Simulation summary

crystal, space group, theory, result, lab value
tetragonal MnRh₂Sb, -, LDA, ΔEf -0.2 eV/atom, -
C₂H₈FN₄O₄P, Cc, r2SCAN+D3(BJ), V/N 9 Å3/atom, "volume = 9.40 Å³/atom (120 K, diffraction)"